Simulation summary

With r2SCAN+rVV10, we obtain for TaSi$_{3}$Ge$_{4}$ (P-43m, no. 215) a near-Fermi-level density of states (DOS, window half-width ≈ 0.2 eV) of 0.442 states/eV per atom.

Calculations on an ultrathin sheet of SnSeS (+0.75% in-plane biaxial strain) with RPBE yield a valence band maximum below the vacuum level of 6.25 eV.

With PBE, we obtain for InSc$_{3}$N$_{4}$ (C2/m, no. 12) (at p = 4.5 GPa) a static dielectric constant of 44.7.

With PBE, we obtain for Mo$_{3}$Ti (Cmmm, no. 65) (remark: without LO-TO splitting) a top zone-centre optical mode of 249 cm-1.

With PBE, we obtain for Mo$_{3}$Nb (Cmmm, no. 65) a VRH Poisson's ratio of 0.311, an aggregate compressional wave velocity V$_{P}$ of 6.200 km/s, a v$_{t}$ (polycrystal) of 3.246 km/s and an elastic Debye temperature θ$_{D}$ of 426.2 K.

With HSE06, we obtain for HgCdSTe (P3m1, no. 156) a calculated bandgap energy of 0.00 eV.

Calculations on CuCd$_{2}$MgO$_{4}$ (P3m1, no. 156) with PBE yield a theoretical density of 5.460 g/cm3, a ⟨d$_{NN}$⟩ of 2.042 Å, a length of lattice vector a of 3.428 Å, a lattice parameter c of 11.26 Å and an average nearest-neighbor distance at the 4-coordinate Cu site of 2.019 Å.

With PBEsol, we obtain for AgLi$_{2}$HF$_{2}$ (P-3m1, no. 164) (biaxially strained by -1.5% in the (0001) plane) (remark: doubtful) a near-Fermi-level density of states (DOS, window half-width ≈ 0.2 eV) of 0.083 states/eV per atom.

With PBE, we obtain for TaNbO5 (Pmc21) (-1.5% uniaxial strain along [010]) a calculated bandgap energy of 2.71 eV.

Calculations on B6N5P (P-62m) (at 1.5 GPa) with HSE06@PBE yield a calculated E$_{g}$^dir of 1.643 eV.

Calculations on ZrCoO$_{3}$ (R3c, no. 161) with PBE yield a magnetization M of 0.00 Bohr magnetons per atom.

Calculations on ZrHfSe$_{4}$ (Pc, no. 7) (biaxially strained by -1% in the (010) plane) with PBE yield an elastic strain energy of 2.056 meV atom⁻¹ and an average in-plane stress (tensile positive) of -1.321 GPa.

Calculations on PdPtNi2 (P2/m) with PBE yield an average nearest-neighbor distance at the 12-coordinate Pd site of 2.670 Å.

With revPBE, we obtain for Fe$_{2}$PI (P-6m2, no. 187) a magnetization M of 1.09 Bohr magnetons per atom.

With PBE, we obtain for an ultrathin sheet of MoTaS$_{2}$Se$_{2}$ (+2% in-plane biaxial strain) a near-Fermi-level density of states (DOS, window half-width ≈ 0.2 eV) of 0.385 states/eV per atom, an elastic strain energy of 10.56 meV atom⁻¹ and a mean normal membrane stress (tension positive) of 2.571 N/m.

With SevenNet-l3i5 (machine-learned potential), we obtain for MgSr$_{2}$B$_{2}$O$_{6}$ (C2/m, no. 12) a lowest zone-center optical phonon frequency (negative if imaginary) of 91.30 cm-1.

Calculations on Sn$_{2}$InN (P6$_{3}$/mmc, no. 194) with WC (remark: doubtful: the k-mesh, or the interpolation on it, may be too coarse) yield a near-Fermi-level density of states (DOS, window half-width ≈ 0.2 eV) of 0.356 states/eV per atom.

Calculations on B$_{3}$PAsSb (P3m1, no. 156) with PBE yield a static dielectric constant of 10.7.

Calculations on W$_{2}$GeSi$_{3}$ (Cmmm, no. 65) (uniaxial strain ∥ [100]: -2%) with PBEsol yield a longest center-to-vertex distance in the W coordination polyhedron of 2.670 Å and a mean ε$_{trans}$ of 0.425 %.

Calculations on B$_{2}$NP (Cmm2, no. 35) (at p = 1.5 GPa) with PBE+D3(BJ) yield a longest center-to-vertex distance in the P coordination polyhedron of 1.853 Å and a relative volume change of -4.625 %.

Calculations on SnCdI$_{4}$ (C2/m, no. 12) with rev-vdW-DF2 yield an E$_{form}$ of -0.83 eV per atom.

Calculations on Ga$_{4}$P$_{2}$AsSb (Amm2, no. 38) (uniaxial strain ∥ [100]: -3%) with r2SCAN yield a length of lattice vector a of 3.891 Å, a cell parameter along the b axis of 8.033 Å, a lattice parameter c of 11.51 Å, a theoretical density of 4.963 g/cm3, a ⟨d$_{NN}$⟩ of 2.410 Å and a d$_{min}$(Sb–first shell) of 2.539 Å.

Calculations on NiPtFe (P3m1, no. 156) with LDA yield a cell volume per atom of 12.2 Å^3/atom.

Calculations on Si$_{11}$GeN$_{16}$ (P1, no. 1) (uniaxial strain ∥ [001]: +2%) with HSE06@PBE yield a calculated E$_{g}$^dir of 5.857 eV.

Calculations on PbHfCSn (R3m, no. 160) with LAK yield a near-Fermi-level density of states (DOS, window half-width ≈ 0.2 eV) of 0.236 states/eV per atom.

Calculations on Zn$_{5}$MgSb$_{4}$ (P-42m, no. 111) (at p = 3 GPa) with SevenNet-0 (machine-learned potential) yield a cell volume per atom of 25.0 Å^3/atom.

Calculations on AuCu (Pm-3m) with LDA (remark: doubtful: it includes the strain energy of another functional's geometry) yield a relative energy E$_{rel}$ (reference: P-6m2 structure) of -89.18 meV atom⁻¹.

With PET-OMAD-S (machine-learned potential), we obtain for VTaS$_{5}$ (I4mm, no. 107) (at p = 1 GPa) a cell volume per atom of 30.2 Å^3/atom.

With r2SCAN, we obtain for InYBa$_{2}$Se$_{5}$ (Cmc2$_{1}$, no. 36) (biaxially strained by +1% in the (001) plane) a cell volume per atom of 30.7 Å^3/atom. Experiment gives unstrained InYBa2Se5 (Cmc21) a volume of 29.37 Å³/atom (153 K, diffraction).

With PBE+D3(BJ), we obtain for CdSnO$_{2}$ (P4/nmm, no. 129) (lattice fixed to that of SnMgO$_{2}$) a ⟨d$_{NN}$⟩ of 2.211 Å and an average nearest-neighbor distance at the 4-coordinate Cd site of 2.203 Å.

Calculations on NbZrHfN$_{3}$ (P3m1, no. 156) (uniaxial ε_[0001] = +4.5%, ε$_{⊥}$ = 0) with PET-OMAD-S (machine-learned potential) yield an elastic strain energy of 25.75 meV atom⁻¹ and a uniaxial stress (tension positive) of 15.27 GPa.

With PBEsol, we obtain for ε-FeSi-type NiSi a cell volume per atom of 11.1 Å^3/atom. In the lab, NiSi (Pnma) shows a volume of 12.10 Å³/atom (diffraction).